Relaxed structures from a DFT study of interstitial Mo in SnO (P4/nmm)

They can include metastable forms and reference structures, such as a clean host or a free molecule. Learned potentials proposed many of the starting structures, and made any amorphous part.

A periodic cell (MoO24Sn24, charge -1, atomic moments summing to 1 μB), relaxed in r2SCAN+rVV10 with forces of up to 0.34 eV/Å left:
49
Lattice="7.5891 -3.7946 4.7668 3.7946 7.5891 -4.7668 -3.7946 7.5891 4.7668" pbc="T T T"
Sn 2.902 10.477 -1.162
Sn 6.626 6.525 -1.099
Sn 2.825 6.557 -1.088
O 4.535 2.938 -0.732
O 2.454 4.662 -0.145
O 1.021 10.499 -0.091
O 8.571 2.897 -0.018
O 8.592 6.572 0.049
O 0.888 6.775 0.032
O 6.627 8.445 -0.013
O 2.876 8.566 0.001
O 0.911 14.192 -0.036
O 6.598 4.627 0.14
O 10.468 4.659 0.1
O 4.655 6.5 0.109
O 2.792 0.684 0.573
O 0.9 2.714 0.683
Mo 3.067 2.792 0.659
Sn 0.936 8.647 1.085
Sn 0.964 12.342 1.119
Sn 8.572 4.711 1.207
Sn 4.734 8.499 1.16
Sn 0.871 4.875 1.305
Sn 0.802 0.698 1.441
Sn 4.963 0.833 1.509
Sn 4.906 4.767 1.497
Sn -0.97 10.5 2.79
Sn 6.597 6.708 3.497
Sn 2.833 2.781 3.571
Sn 6.67 2.863 3.589
Sn 2.808 6.756 3.561
Sn 6.648 10.439 3.584
Sn 2.817 10.488 3.557
Sn 6.854 -0.993 3.793
Sn -0.912 6.801 3.758
O 2.868 4.734 4.564
O 4.708 2.791 4.673
O 6.587 4.817 4.679
O 4.661 6.74 4.705
O 6.623 8.585 4.73
O 6.704 0.966 4.839
O 1.017 2.837 4.783
O -0.835 4.807 4.764
O 1.064 6.711 4.817
O 2.782 8.732 4.791
Sn 4.696 4.749 5.799
Sn 4.743 0.909 5.934
Sn 1.029 4.776 5.893
Sn 4.74 8.623 5.873

A periodic cell (MoO50Sn50, charge +1, atomic moments summing to 2.7 μB), relaxed in r2SCAN+rVV10 with forces of up to 0.15 eV/Å left:
101
Lattice="0 -11.3837 4.7668 -7.5891 3.7946 9.5336 -11.3837 3.7946 -4.7668" pbc="T T T"
Sn -12.331 -0.964 -1.114
Sn -8.517 -0.982 -1.115
Sn -12.328 2.862 -1.101
Sn -8.536 2.853 -1.113
O -10.433 -4.767 0.021
O -12.338 -2.875 0.009
O -8.534 -2.878 0.027
O -10.432 -0.962 0.031
O -8.54 0.938 0.024
O -12.326 0.951 0.035
O -14.24 2.867 0.025
O -6.64 -0.983 0.08
O -4.747 0.936 0.072
O -10.431 2.855 0.052
O -4.76 -2.875 0.263
O -2.846 -0.93 0.284
Sn -10.433 0.94 1.148
Sn -6.666 -6.68 1.231
Sn -10.419 -6.611 1.234
Sn -10.443 -2.875 1.167
Sn -14.244 0.948 1.171
Sn -6.656 0.962 1.196
Sn -14.284 4.769 1.159
Sn -6.688 -2.898 1.26
Sn -2.858 1.007 1.278
Sn -2.844 -2.861 1.406
Sn -12.495 -1.112 3.416
Sn -8.384 -1.107 3.422
Sn -12.503 3.026 3.405
Sn -8.374 3.029 3.412
Sn -4.748 -8.572 3.626
Sn -0.95 -8.575 3.642
Sn -12.344 -4.773 3.614
Sn -8.523 -4.774 3.612
Sn -4.733 -4.739 3.631
Sn -4.721 -0.954 3.622
Sn -16.187 2.87 3.645
O -10.441 -1.08 4.388
O -12.473 0.967 4.365
O -8.404 0.964 4.375
O -10.433 2.997 4.37
Mo -10.439 0.962 4.649
O -4.738 -6.656 4.745
O -12.382 -2.864 4.726
O -8.496 -2.867 4.726
O -14.24 -0.981 4.729
O -6.631 -0.988 4.732
O -4.783 0.956 4.744
O -14.254 2.901 4.715
O -6.633 2.9 4.729
O -12.379 4.769 4.73
O -2.856 -8.562 4.776
O -6.638 -8.539 4.79
O -12.343 -6.622 4.806
O -8.53 -6.627 4.791
O -2.842 -4.754 4.794
O -14.254 -4.741 4.773
O -10.435 -4.72 4.75
O -6.618 -4.742 4.775
O -4.736 -2.848 4.789
O -16.104 0.958 4.775
O -16.142 4.755 4.825
O -0.957 -10.434 4.875
O -18.023 6.643 4.887
Sn -10.436 -2.784 5.805
Sn -14.153 0.959 5.803
Sn -6.716 0.958 5.805
Sn -2.864 -6.666 5.914
Sn -10.432 -6.596 5.941
Sn -6.611 -6.622 5.92
Sn -14.233 -2.837 5.927
Sn -6.641 -2.842 5.927
Sn -14.22 4.736 5.938
Sn -17.957 4.748 6.083
Sn -10.413 0.94 7.224
Sn -4.731 -8.51 8.369
Sn -16.149 -4.742 8.439
Sn -12.346 -4.699 8.403
Sn -8.528 -4.685 8.409
Sn -4.774 -4.742 8.387
Sn -16.116 -0.975 8.418
Sn -12.297 -0.96 8.608
Sn -8.548 -0.946 8.644
Sn -12.309 2.805 8.609
Sn -8.552 2.821 8.631
O -8.489 -6.604 9.493
O -10.436 -4.761 9.539
O -4.747 -6.629 9.56
O -14.248 -4.741 9.574
O -6.62 -4.729 9.575
O -16.132 -2.85 9.596
O -12.326 -2.873 9.644
O -14.23 -0.979 9.611
O -8.526 -2.871 9.671
O -6.626 -0.958 9.671
O -10.427 -1.008 9.825
O -8.498 0.941 9.829
Sn -10.432 -6.709 10.573
Sn -6.641 -6.645 10.704
Sn -10.432 -2.944 10.832
Sn -6.576 -2.884 10.774

A periodic cell (MoO50Sn50, atomic moments summing to 2.2 μB), relaxed in r2SCAN+rVV10:
101
Lattice="0 -11.3837 4.7668 -7.5891 3.7946 9.5336 -11.3837 3.7946 -4.7668" pbc="T T T"
Sn -8.582 -0.941 -1.316
Sn -8.6 2.898 -1.258
Sn -12.324 -0.943 -1.18
Sn -12.422 2.841 -1.051
O -4.749 1.022 -0.252
O -6.689 -0.926 -0.247
O -2.819 -0.924 -0.208
O -8.556 0.983 -0.156
O -8.543 -2.851 -0.144
O -10.402 -0.949 -0.057
O -10.428 -4.735 -0.046
O -12.303 -2.841 -0.027
O -12.297 0.897 0.043
O -10.466 2.855 -0.026
O -14.087 2.83 0.414
Sn -6.647 -2.843 0.943
Sn -6.643 0.98 0.931
Sn -2.849 -2.827 0.978
Sn -2.86 0.988 0.969
Sn -10.458 -6.619 1.119
Sn -6.63 -6.592 1.12
Sn -10.393 -2.834 1.099
Sn -10.366 0.942 1.111
Sn -14.049 0.772 1.361
Sn -14.058 4.918 1.352
Sn -4.765 -0.93 2.324
Sn -4.741 -8.451 3.456
Sn -0.912 -8.491 3.532
Sn -12.318 -4.739 3.596
Sn -8.538 -4.742 3.583
Sn -12.269 -0.974 3.611
Sn -16.119 2.857 3.63
Sn -12.31 2.854 3.606
Sn -8.535 2.853 3.603
Sn -4.735 -4.657 3.71
Sn -8.435 -0.947 3.724
O -6.647 -8.494 4.604
O -2.844 -8.493 4.638
O -0.944 -10.394 4.67
O -8.556 -6.652 4.735
O -4.734 -6.614 4.735
O -10.427 -4.749 4.749
O -14.216 -0.964 4.729
O -16.121 0.94 4.719
O -12.315 0.928 4.75
O -14.226 2.851 4.749
O -16.131 4.763 4.748
O -18.035 6.674 4.734
O -12.326 -6.599 4.788
O -6.679 -4.779 4.792
O -2.79 -4.76 4.794
O -14.177 -4.718 4.797
O -8.53 -2.9 4.79
O -12.301 -2.838 4.77
O -10.378 -0.953 4.781
O -8.535 0.998 4.801
O -10.437 2.854 4.762
O -6.675 2.87 4.804
O -12.325 4.76 4.751
Mo -4.732 -0.956 4.856
O -4.738 -2.988 5.17
O -6.76 -0.959 5.178
O -4.727 1.081 5.156
Sn -6.639 -6.696 5.879
Sn -2.835 -6.683 5.887
Sn -10.408 -6.64 5.913
Sn -10.433 -2.868 5.93
Sn -14.214 -2.815 5.92
Sn -14.227 0.93 5.88
Sn -10.447 0.954 5.919
Sn -18.051 4.776 5.882
Sn -14.224 4.771 5.892
Sn -6.795 -3.033 6.119
Sn -6.782 1.116 6.121
Sn -12.332 2.863 8.188
Sn -16.149 -0.978 8.296
Sn -12.313 -0.989 8.254
Sn -8.515 -0.967 8.327
Sn -8.512 2.891 8.277
Sn -8.559 -4.763 8.381
Sn -4.739 -4.787 8.356
Sn -16.12 -4.707 8.372
Sn -12.303 -4.713 8.385
Sn -4.738 -8.606 8.483
O -12.328 0.923 9.295
O -14.225 -0.96 9.406
O -10.419 -0.947 9.445
O -8.528 0.971 9.439
O -4.737 -6.665 9.542
O -8.555 -6.635 9.538
O -6.638 -4.757 9.514
O -14.217 -4.709 9.524
O -8.53 -2.851 9.514
O -16.132 -2.824 9.525
O -12.315 -2.816 9.515
O -6.631 -0.941 9.515
O -10.433 -4.722 9.56
Sn -10.439 -6.634 10.694
Sn -6.646 -6.609 10.697
Sn -10.423 -2.806 10.675
Sn -6.636 -2.849 10.659

A periodic cell (MoO24Sn24, charge +2, net moment 2 μB), relaxed in HSE06 with forces of up to 0.25 eV/Å left:
49
Lattice="7.5891 -3.7946 4.7668 3.7946 7.5891 -4.7668 -3.7946 7.5891 4.7668" pbc="T T T"
Sn 2.635 3.038 -1.352
Sn 2.827 6.671 -1.13
Sn 2.842 10.408 -1.135
Sn 6.649 6.688 -0.974
O 4.754 2.948 -0.375
O 2.807 4.747 -0.053
O 0.926 2.872 -0.03
O 8.532 2.895 -0.031
O 6.669 4.759 -0.011
O 4.732 6.631 0.018
O 2.825 8.541 0.017
O 4.731 10.449 0.025
O 0.958 10.451 0.045
O 10.427 4.748 0.078
O 0.95 6.646 0.104
O 6.602 8.538 0.218
O 8.514 6.611 0.251
Sn 4.729 4.67 1.038
Sn 1.014 0.949 1.076
Sn 0.942 12.375 1.123
Sn 0.999 4.712 1.214
Sn 4.69 8.545 1.222
Sn 0.977 8.573 1.175
Sn 8.521 4.692 1.253
Sn 4.764 0.984 2.403
Sn -1.119 6.501 3.429
Sn 3.038 6.46 3.406
Sn 3.043 10.662 3.407
Sn 6.621 10.464 3.621
Sn 6.676 6.633 3.652
Sn 6.559 -0.942 3.819
Sn 2.85 2.807 3.789
Sn 6.628 2.853 3.862
O 0.966 6.603 4.442
O 2.927 8.565 4.383
O -1.005 8.573 4.459
Mo 0.971 8.576 4.551
O 2.863 4.745 4.727
O -0.972 4.764 4.696
O -2.852 6.649 4.71
O 4.742 6.618 4.716
O 6.618 8.56 4.757
O 6.652 4.76 4.881
O 6.654 0.947 4.996
O 4.729 2.889 4.991
Sn 0.928 4.84 5.804
Sn 4.672 8.554 5.785
Sn 4.697 4.811 5.983
Sn 4.714 0.94 6.09

A periodic cell (MoO24Sn24, charge +1, net moment 3 μB), relaxed in HSE06 with forces of up to 0.19 eV/Å left:
49
Lattice="7.5891 -3.7946 4.7668 3.7946 7.5891 -4.7668 -3.7946 7.5891 4.7668" pbc="T T T"
Sn 2.657 3.022 -1.333
Sn 2.823 6.667 -1.122
Sn 2.837 10.418 -1.123
Sn 6.663 6.685 -0.979
O 4.745 3.038 -0.433
O 0.919 2.893 0
O 8.557 2.93 -0.021
O 2.779 4.765 -0.042
O 6.694 4.774 0.017
O 4.732 6.627 0.005
O 2.824 8.548 0.028
O 0.936 10.439 0.044
O 2.8 12.338 -0.041
O 0.916 14.211 -0.045
O 10.446 4.765 0.054
O 0.943 6.663 0.116
O 8.536 6.618 0.245
O 6.6 8.529 0.215
Sn 4.728 4.658 1.026
Sn 1.02 0.948 1.06
Sn 0.919 12.368 1.128
Sn 1.001 4.714 1.233
Sn 4.695 8.545 1.221
Sn 0.967 8.573 1.173
Sn 8.542 4.706 1.251
Sn 4.771 0.978 2.394
Sn 3.021 6.482 3.423
Sn 3.028 10.65 3.427
Sn -1.099 6.519 3.458
Sn 6.619 10.465 3.618
Sn 6.647 6.621 3.661
Sn 6.575 -0.92 3.807
Sn 2.867 2.797 3.777
Sn 6.619 2.842 3.866
O 3.016 8.583 4.334
O 0.975 6.517 4.393
O -1.094 8.557 4.423
Mo 0.971 8.578 4.547
O 2.89 4.72 4.724
O 4.741 6.596 4.746
O 6.596 8.547 4.739
O 0.946 2.86 4.775
O 6.644 4.746 4.893
O 6.662 0.959 5.009
O 4.734 2.873 5.002
Sn 0.94 4.842 5.794
Sn 4.655 8.562 5.776
Sn 4.685 4.8 6
Sn 4.72 0.942 6.097

A periodic cell (MoO24Sn24, charge -1, net moment 1 μB), relaxed in HSE06:
49
Lattice="7.5891 -3.7946 4.7668 3.7946 7.5891 -4.7668 -3.7946 7.5891 4.7668" pbc="T T T"
Sn 2.838 2.813 -1.163
Sn 2.834 6.677 -1.245
Sn 6.677 6.682 -1.171
Sn 2.713 10.496 -1.104
O 4.741 2.811 -0.13
O 2.808 4.708 -0.137
O 6.672 4.727 -0.124
O 4.698 6.66 -0.145
O 2.827 8.555 -0.119
O 2.849 0.946 0.013
O 0.942 2.822 -0.03
O 1.053 6.671 0.031
O 1.117 10.49 0.418
Sn 4.756 4.757 1.043
Sn 4.765 8.598 1.026
Sn 0.909 0.951 1.093
Sn 4.766 0.983 1.106
Sn 0.959 4.748 1.057
Sn 8.602 4.781 1.062
Sn 8.39 1.131 1.332
Sn 1.184 8.412 1.313
Sn 1.129 12.498 1.35
Sn 6.696 6.717 2.395
Sn 6.692 -0.948 3.507
Sn 2.827 2.887 3.465
Sn 2.896 10.433 3.544
Sn -0.902 6.645 3.62
Sn 6.717 3.055 3.658
Sn 2.999 6.637 3.731
Sn 6.66 10.255 3.695
O 6.691 -2.894 4.621
O 4.871 -0.893 4.615
O 6.741 1.031 4.609
O 2.86 1.066 4.61
O 0.898 2.916 4.612
O 4.753 2.917 4.585
O 2.841 4.672 4.746
O 4.725 10.417 4.745
O -0.912 4.827 4.806
O -2.792 6.626 4.779
O 1.028 6.654 4.782
O 2.873 8.578 4.766
Mo 6.654 6.638 4.875
O 6.702 4.603 5.225
O 4.621 6.589 5.201
O 6.65 8.674 5.241
Sn 4.835 1.014 5.779
Sn 0.983 4.722 5.868
Sn 4.603 4.523 6.048

A periodic cell (MoO24Sn24, charge +4, net moment 2 μB), relaxed in HSE06 with forces of up to 0.15 eV/Å left:
49
Lattice="7.5891 -3.7946 4.7668 3.7946 7.5891 -4.7668 -3.7946 7.5891 4.7668" pbc="T T T"
Sn 6.557 6.63 -1.087
Sn 2.784 10.484 -1.125
Sn 2.869 6.715 -1.002
O 1.196 2.825 -0.391
O 3.077 4.606 -0.146
O 8.502 2.89 -0.036
O 8.414 6.612 0.014
O 2.807 8.623 0.048
O 0.896 10.497 0
O 6.511 4.737 0.066
O 1.024 6.559 0.12
O 4.695 6.732 0.136
O 2.82 12.374 0.083
O 0.92 14.301 0.087
O 10.423 4.798 0.173
O 3.035 0.728 0.572
O 4.701 2.66 0.576
Mo 2.723 2.686 0.821
Sn 0.935 12.369 1.084
Sn 8.462 4.761 1.198
Sn 0.916 8.606 1.186
Sn 4.723 8.652 1.166
Sn 4.8 4.873 1.293
Sn 0.704 0.714 1.434
Sn 5.037 0.67 1.419
Sn 0.734 4.909 1.375
Sn -1.153 10.936 2.847
Sn 6.676 6.623 3.542
Sn 6.711 2.785 3.62
Sn 2.889 6.604 3.597
Sn 6.65 10.52 3.576
Sn 6.615 -1.01 3.711
Sn 2.872 2.829 3.672
Sn 2.708 10.427 3.743
Sn -0.872 6.73 3.841
O 6.647 8.609 4.599
O 2.797 0.993 4.721
O 4.78 2.783 4.676
O 0.966 2.907 4.672
O 2.939 4.668 4.696
O 6.702 4.684 4.679
O 4.798 6.654 4.687
O 1.084 6.553 4.836
O 2.92 8.502 4.813
O 6.674 0.84 4.895
Sn 4.819 8.593 5.692
Sn 4.817 4.711 5.821
Sn 4.674 0.928 5.909
Sn 1.013 4.688 5.918

A periodic cell (MoO24Sn24, charge -2), relaxed in HSE06:
49
Lattice="7.5891 -3.7946 4.7668 3.7946 7.5891 -4.7668 -3.7946 7.5891 4.7668" pbc="T T T"
Sn 6.615 6.529 -1.069
Sn 2.84 6.554 -1.114
Sn 2.915 10.475 -1.126
O 4.528 2.922 -0.707
O 2.48 4.644 -0.201
O 0.921 6.8 -0.053
O 1.048 10.488 -0.055
O 0.917 14.132 -0.072
O 8.564 2.882 -0.014
O 8.612 6.567 0.047
O 6.632 8.427 0.002
O 2.912 8.563 -0.012
O 6.606 4.633 0.136
O 10.472 4.628 0.073
O 4.654 6.497 0.101
O 2.757 0.684 0.513
O 0.817 2.738 0.63
Mo 3.064 2.822 0.808
Sn 4.745 8.487 1.144
Sn 0.955 8.615 1.069
Sn 0.969 12.343 1.1
Sn 8.589 4.692 1.175
Sn 0.933 4.811 1.31
Sn 0.853 0.747 1.421
Sn 4.96 0.877 1.485
Sn 4.913 4.768 1.53
Sn -0.985 10.57 2.926
Sn 2.811 2.81 3.542
Sn 6.568 6.679 3.516
Sn 6.676 2.853 3.598
Sn 2.797 6.745 3.571
Sn 6.648 10.41 3.612
Sn 2.779 10.5 3.563
Sn 6.833 -0.986 3.795
Sn -0.908 6.796 3.756
O 2.851 4.752 4.58
O 4.676 2.814 4.654
O 6.583 4.815 4.71
O 4.649 6.737 4.713
O 6.682 0.997 4.794
O 1.036 2.834 4.798
O -0.813 4.805 4.772
O 1.063 6.72 4.818
O 6.602 8.563 4.785
O 2.78 8.737 4.765
Sn 4.682 4.749 5.792
Sn 4.756 0.931 5.891
Sn 1.037 4.792 5.887
Sn 4.711 8.623 5.868

A periodic cell (MoO24Sn24, charge -4), relaxed in HSE06 with forces of up to 0.14 eV/Å left:
49
Lattice="7.5891 -3.7946 4.7668 3.7946 7.5891 -4.7668 -3.7946 7.5891 4.7668" pbc="T T T"
Sn 2.839 6.35 -1.312
Sn 2.902 10.587 -1.23
Sn 6.55 6.58 -1.077
O 2.672 4.317 -0.857
O 2.903 8.689 -0.225
O 4.681 2.534 -0.127
O 1.079 10.569 -0.084
O 0.797 14.187 -0.084
O 10.299 4.7 -0.044
O 4.503 6.537 0.033
O 1.181 6.618 0.02
O 6.492 8.493 0.049
O 8.457 2.929 0.122
O 6.648 4.822 0.106
O 0.793 2.631 0.4
O 2.788 0.633 0.535
Mo 2.785 3.143 0.937
Sn 1.182 8.608 1.041
Sn 4.612 8.574 1.088
Sn 0.963 12.365 1.123
Sn 8.529 4.828 1.172
Sn 0.833 0.801 1.385
Sn 4.687 0.987 1.386
Sn 0.997 5.114 1.595
Sn 4.558 5.027 1.658
Sn -0.649 10.17 2.936
Sn 2.775 2.78 3.564
Sn 6.748 2.798 3.65
Sn 6.593 6.577 3.564
Sn 2.872 6.659 3.561
Sn 6.538 10.416 3.634
Sn -0.943 6.795 3.671
Sn 2.829 10.51 3.68
Sn 6.825 -0.917 3.804
O 3.148 8.519 4.439
O 4.709 2.772 4.65
O 2.842 4.687 4.681
O 4.783 -0.818 4.786
O 0.939 2.936 4.826
O 6.774 4.67 4.825
O -0.885 4.924 4.806
O 4.779 6.511 4.819
O 1.116 6.743 4.76
O 6.525 8.531 4.782
O 6.746 1.044 4.93
Sn 4.779 0.991 5.941
Sn 4.722 4.666 5.909
Sn 1.005 4.872 5.888
Sn 4.697 8.52 5.877

A periodic cell (MoO24Sn24, charge -3, net moment 1 μB), relaxed in HSE06:
49
Lattice="7.5891 -3.7946 4.7668 3.7946 7.5891 -4.7668 -3.7946 7.5891 4.7668" pbc="T T T"
Sn 6.643 6.503 -1.166
Sn 2.819 6.46 -1.061
Sn 2.884 10.43 -1.13
O 4.544 2.925 -0.765
O 2.934 8.463 -0.071
O 6.647 8.453 -0.077
O 4.786 6.523 -0.027
O 8.587 6.563 0.019
O 0.835 6.708 -0.005
O 1.055 10.426 -0.033
O 0.876 14.151 0.022
O 6.624 4.612 0.115
O 2.704 4.947 0.437
O 2.716 0.715 0.5
Mo 3.072 2.826 0.599
O 0.935 2.849 0.656
Sn 4.746 8.443 1.088
Sn 8.574 4.708 1.157
Sn 0.936 8.575 1.177
Sn 0.935 12.278 1.199
Sn 0.806 0.738 1.407
Sn 0.808 4.932 1.406
Sn 4.935 0.884 1.468
Sn 4.836 4.833 1.457
Sn -0.948 10.393 2.693
Sn 2.815 10.491 3.539
Sn 2.814 2.792 3.56
Sn 6.645 2.848 3.593
Sn 6.586 6.654 3.576
Sn 2.808 6.807 3.571
Sn 6.677 10.415 3.587
Sn -0.979 6.816 3.747
Sn 6.875 -0.944 3.789
O 2.821 4.739 4.537
O 4.66 2.782 4.67
O 6.541 4.747 4.684
O -0.825 4.787 4.729
O 6.625 8.551 4.711
O 4.838 10.512 4.712
O 6.722 -2.874 4.819
O 1.009 2.805 4.785
O 4.66 6.732 4.765
O 1.023 6.757 4.79
O 2.797 8.756 4.797
O 6.649 0.974 4.857
Sn 4.668 4.733 5.829
Sn 1.008 4.801 5.833
Sn 4.698 0.907 5.889
Sn 4.775 8.645 5.923

A periodic cell (MoO24Sn24, charge +3, net moment 1 μB), relaxed in HSE06 with forces of up to 0.16 eV/Å left:
49
Lattice="7.5891 -3.7946 4.7668 3.7946 7.5891 -4.7668 -3.7946 7.5891 4.7668" pbc="T T T"
Sn 2.856 10.497 -1.169
Sn 6.6 6.582 -1.104
Sn 2.849 6.682 -1.141
O 2.961 4.553 -0.46
O 0.921 10.434 -0.172
O 8.577 2.885 0.014
O 8.527 6.641 -0.004
O 6.55 8.493 -0.044
O 2.854 8.62 -0.023
O 1.057 6.562 0.09
O 4.634 6.615 0.125
O 2.811 12.372 0.058
O 0.883 14.237 0.104
O 6.611 4.751 0.15
O 4.852 2.646 0.389
Mo 2.901 2.966 0.352
O 2.77 0.975 0.474
O 0.902 2.936 0.508
Sn 0.984 8.536 1.034
Sn 0.892 12.293 1.027
Sn 8.581 4.767 1.192
Sn 4.705 8.596 1.163
Sn 4.993 0.743 1.404
Sn 0.773 0.796 1.421
Sn 4.958 4.974 1.425
Sn 0.639 4.91 1.474
Sn -0.975 10.328 2.468
Sn 6.653 6.608 3.51
Sn 2.77 2.81 3.602
Sn 6.691 2.763 3.621
Sn 2.849 6.683 3.6
Sn 6.654 10.52 3.571
Sn 6.726 -0.93 3.806
Sn -0.981 6.781 3.823
Sn 2.806 10.414 3.791
O 6.652 8.542 4.509
O 4.803 6.595 4.633
O 4.654 2.809 4.657
O 6.681 4.629 4.653
O 2.828 4.761 4.666
O 6.676 -2.815 4.849
O 0.959 2.898 4.783
O 0.962 6.689 4.818
O 6.594 1.028 4.941
O 2.975 8.472 4.887
Sn 4.709 4.684 5.736
Sn 4.892 8.54 5.787
Sn 4.608 0.949 5.904
Sn 0.962 4.752 5.921

A periodic cell (MoO24Sn24, charge +2), relaxed in HSE06 with forces of up to 0.35 eV/Å left:
49
Lattice="7.5891 -3.7946 4.7668 3.7946 7.5891 -4.7668 -3.7946 7.5891 4.7668" pbc="T T T"
Sn 2.692 3.093 -1.358
Sn 2.811 6.705 -1.107
Sn 2.836 10.386 -1.127
Sn 6.63 6.723 -0.968
O 4.722 3.056 -0.403
O 2.777 4.786 -0.058
O 0.982 2.821 -0.02
O 8.487 2.892 -0.048
O 6.662 4.803 -0.011
O 4.706 6.646 0.03
O 4.731 10.44 0.028
O 0.941 10.46 0.035
O 10.414 4.727 0.093
O 0.947 6.667 0.13
O 2.811 8.554 0.054
O 8.532 6.616 0.223
O 6.6 8.534 0.261
Sn 4.717 4.671 1.037
Sn 0.96 0.925 1.085
Sn 0.957 12.393 1.103
Sn 1.007 4.691 1.212
Sn 8.504 4.706 1.245
Sn 0.945 8.588 1.189
Sn 4.68 8.554 1.258
Sn 4.765 0.961 2.431
Sn -1.053 6.437 3.404
Sn 2.988 6.399 3.411
Sn 2.98 10.732 3.398
Sn 6.613 10.471 3.617
Sn 6.654 6.643 3.65
Sn 6.596 -0.949 3.798
Sn 2.854 2.767 3.796
Sn 6.648 2.842 3.837
O 0.97 6.492 4.407
O -0.882 8.565 4.436
O 2.797 8.582 4.391
Mo 0.963 8.579 4.626
O -0.981 4.726 4.691
O 2.896 4.696 4.728
O -2.809 6.667 4.676
O 4.707 6.654 4.726
O 6.629 8.589 4.769
O 6.636 4.776 4.851
O 6.705 0.919 4.975
O 4.764 2.856 4.984
Sn 0.94 4.837 5.796
Sn 4.716 8.575 5.796
Sn 4.722 4.796 5.976
Sn 4.748 0.926 6.072

A periodic cell (MoO24Sn24, charge +2), relaxed in HSE06 with forces of up to 0.16 eV/Å left:
49
Lattice="7.5891 -3.7946 4.7668 3.7946 7.5891 -4.7668 -3.7946 7.5891 4.7668" pbc="T T T"
Sn 2.636 3.049 -1.361
Sn 2.82 6.687 -1.126
Sn 2.845 10.401 -1.128
Sn 6.645 6.689 -0.981
O 4.728 2.962 -0.387
O 2.79 4.763 -0.062
O 0.942 2.854 -0.025
O 6.661 4.76 -0.013
O 4.726 6.641 0.017
O 2.823 8.548 0.043
O 4.75 10.438 0.023
O 0.942 10.454 0.037
O 10.434 4.733 0.078
O 0.934 6.664 0.108
O 8.523 6.604 0.235
O 6.612 8.527 0.226
Sn 4.723 4.677 1.029
Sn 1.013 0.94 1.077
Sn 0.938 12.38 1.12
Sn 1 4.703 1.209
Sn 8.522 4.692 1.243
Sn 4.697 8.541 1.229
Sn 0.961 8.581 1.17
Sn 4.764 0.986 2.43
Sn -1.106 6.481 3.422
Sn 3.032 6.458 3.41
Sn 3.035 10.671 3.397
Sn 6.663 6.641 3.65
Sn 6.625 10.466 3.605
Sn 6.573 -0.949 3.806
Sn 2.861 2.792 3.8
Sn 6.625 2.85 3.866
O 0.976 6.595 4.447
O 2.903 8.588 4.395
O -0.992 8.563 4.459
Mo 0.961 8.583 4.605
O -0.965 4.749 4.704
O 2.883 4.733 4.721
O -2.837 6.646 4.699
O 4.729 6.644 4.726
O 4.733 10.493 4.712
O 6.617 8.58 4.756
O 6.626 4.772 4.868
O 6.672 0.929 4.984
O 4.742 2.867 5.007
Sn 0.939 4.832 5.804
Sn 4.671 8.573 5.786
Sn 4.702 4.81 5.987
Sn 4.727 0.922 6.088

A periodic cell (MoO24Sn24, charge +2, net moment 4 μB), relaxed in HSE06 with forces of up to 0.12 eV/Å left:
49
Lattice="7.5891 -3.7946 4.7668 3.7946 7.5891 -4.7668 -3.7946 7.5891 4.7668" pbc="T T T"
Sn 2.659 3.037 -1.361
Sn 2.83 6.67 -1.126
Sn 2.819 10.406 -1.096
Sn 6.686 6.719 -0.949
O 4.786 3.043 -0.474
O 0.897 2.93 -0.051
O 8.558 2.919 -0.026
O 2.809 4.767 -0.045
O 6.726 4.796 -0.049
O 4.763 6.624 -0.009
O 2.79 12.332 -0.029
O 0.906 14.234 -0.02
O 0.918 6.642 0.107
O 2.813 8.527 0.068
O 0.917 10.409 0.094
O 6.615 8.537 0.245
O 8.522 6.653 0.279
Sn 1.029 0.979 1.034
Sn 4.761 4.643 0.989
Sn 0.909 12.371 1.147
Sn 1.02 4.711 1.229
Sn 8.534 4.699 1.24
Sn 0.947 8.544 1.192
Sn 4.692 8.534 1.243
Sn 4.771 1.006 2.318
Sn 3.038 6.469 3.402
Sn 3.054 10.646 3.389
Sn -1.114 6.517 3.469
Sn 6.623 10.463 3.62
Sn 6.655 6.615 3.665
Sn 2.876 2.779 3.825
Sn 6.543 -0.884 3.851
Sn 6.586 2.811 3.915
O 3.026 8.564 4.304
O 0.98 6.508 4.369
O -1.096 8.589 4.405
Mo 0.98 8.578 4.452
O 2.901 4.703 4.706
O 4.747 6.588 4.737
O 6.639 -2.789 4.81
O 0.952 2.861 4.778
O 6.602 8.544 4.752
O 6.633 4.709 4.897
O 4.719 2.85 5.045
O 6.63 0.959 5.064
Sn 0.942 4.856 5.775
Sn 4.641 8.556 5.761
Sn 4.677 4.807 6.005
Sn 4.706 0.939 6.179

A periodic cell (MoO24Sn24, net moment 4 μB), relaxed in HSE06 with forces of up to 0.23 eV/Å left:
49
Lattice="7.5891 -3.7946 4.7668 3.7946 7.5891 -4.7668 -3.7946 7.5891 4.7668" pbc="T T T"
Sn 6.682 6.687 -1.263
Sn 2.837 2.824 -1.219
Sn 2.84 6.677 -1.243
Sn 2.792 10.461 -1.062
O 4.764 2.84 -0.215
O 2.84 4.722 -0.179
O 6.671 4.75 -0.188
O 4.737 6.633 -0.192
O 0.972 2.837 -0.057
O 1.052 6.654 0.01
O 2.904 8.505 -0.019
O 4.714 10.438 -0.017
O 8.505 2.903 0.053
O 1.139 10.451 0.348
Sn 4.768 4.739 0.98
Sn 8.53 4.838 1.021
Sn 4.823 8.519 1.002
Sn 0.963 0.986 1.106
Sn 4.766 1.015 1.073
Sn 0.986 4.741 1.065
Sn 8.374 1.134 1.321
Sn 1.171 8.37 1.31
Sn 1.137 12.509 1.288
Sn 6.654 6.653 2.501
Sn 6.683 -0.921 3.533
Sn 2.832 2.883 3.491
Sn 2.924 10.432 3.522
Sn -0.893 6.656 3.59
Sn 6.677 2.99 3.675
Sn 2.97 6.628 3.724
Sn 6.648 10.35 3.725
O 4.816 -0.886 4.603
O 2.859 1.012 4.589
O 4.707 2.877 4.63
O 6.643 -2.844 4.739
O 6.708 1.008 4.672
O -0.923 8.575 4.722
O 2.888 8.605 4.743
O 2.813 4.675 4.753
O -0.891 4.822 4.771
O -2.781 6.67 4.757
O 1.028 6.68 4.777
Mo 6.654 6.632 5.142
O 6.64 8.7 5.146
O 6.675 4.568 5.178
O 4.589 6.593 5.166
Sn 4.781 0.988 5.81
Sn 0.983 4.758 5.901
Sn 4.581 4.529 6.057
